Calculated properties

In experiments on AlAgSe2 (I-42d), the volume is 23.83 Å³/atom (diffraction). At the r²SCAN level, AlAgSe2 in P212121, No. 19 shows a cell volume per atom of 24.8 Å3/atom.
At the r²SCAN level, Pb5TeS4 in I4/m shows a magnetic moment of 0.00 μB per atom.
At the r²SCAN level, the (112) surface of kesterite Cu2ZnGeS4 in I-4 (remark: may be polar) shows a surface energy of 0.61 J/m^2.
At the r²SCAN level, a (010)-oriented surface of WB2 in Pmmn, No. 59 shows a surface energy of 3.36 J/m^2.
At the r2SCAN+rVV10 level, LiSi3As3 in Pbam, No. 55 shows a cell volume per atom of 22.6 Å3/atom.
At the r²SCAN level, Ta5Mg2Li6Sb5O30 in P1, No. 1 shows a magnetic moment of 0.00 μB per atom.
At the r²SCAN level, a (111)-oriented surface of GaIn2Mg5 in I4/mcm, No. 140 (remark: perhaps lowered by a distortion) shows a surface energy of 0.63 J/m^2.
At the Boltzmann equation in PET-MAD, on a structure that the potential relaxed and DFT didn't level, BiSn3CsSb2 in Pnma, No. 62 (temperature: 300) shows a directionally averaged lattice contribution to the thermal conductivity at 300 K (MLFF + BTE) of 0.71 W m⁻¹ K⁻¹, a largest eigenvalue of the κl tensor at 300 K (MLIP + BTE) of 1.49 W m⁻¹ K⁻¹, a lowest directional lattice thermal conductivity at 300 K from the Boltzmann transport equation with a machine-learning interatomic potential of 0.28 W m⁻¹ K⁻¹, a lattice thermal conductivity anisotropy ratio κ_max/κ_min at 300 K (BTE, machine-learned potential) of 5.33, a mean lattice contribution to the thermal conductivity at 300 K with all elements monoisotopic (Boltzmann equation, machine-learnt potential) of 0.72 W m⁻¹ K⁻¹ and an average phonon linewidth as a percentage of frequency at 300 K from a BTE calculation with a machine learning potential (MLP) of 1.79 %.
At the r2SCAN+rVV10 level, SnSc2Se4 in Cmcm, No. 63 shows a compression modulus of 59 GPa.
When V2O5 (Pmmn) is measured, the band gap is 2.23 eV. According to r2SCANh, V2O5 in P21/c has a calculated Eg of 2.69 eV.
According to r²SCAN, the (2-1-16) surface of TiSnF6 in R-3 has a surface energy of 0.11 J/m^2.
At the HSE06 level, MgAlCH in R-3m shows a cell volume per atom of 10.4 Å3/atom.